Compound  Symmetry  System  Theory  Cell volume per atom [Å3/atom]  experiment
ordered In₀.₅Ga₀.₅Sb  Cm  Cm order with 54% unlike pairs  DFT-LDA  31  -
barium hexaboride  Pm3̄m  -  LAK  11  volume = 11.11 Å³/atom (diffraction)
In4P3Cl3  P-1  -  optB88-vdW  26  -
Hf₂Ti₅N₇  C2/m  C2/m order with 48% unlike pairs  GGA-PBEsol  10  -
Ba₂LaTaO₆  C2/m  -  GGA-PBE  17  -
NbWCO  Pmma  -  PET-MAD-S 1.6 (machine-learned potential)  11  -
InGaAlP3  P3m1  +1% biaxial strain in the (10-10) plane  GFN1-xTB (tight binding)  23  -
Li2TaSbO6  R-3  -  MACE-MPA-0+D3(BJ) (machine-learned potential)  11  -
Ge₂BiSbTe₅  P1  P1 order with 56% unlike pairs  r²SCAN  33  -
AuCu₃Sn₄  C2/m  -  GGA-PBE  21  -
ordered NiGe₀.₅Si₀.₅  P2₁/m  at 2 GPa  RPBE  13  -
TaMoAs₂I₂  Cm  +2% uniaxial strain along [010]  PBE+D3(BJ)  23  -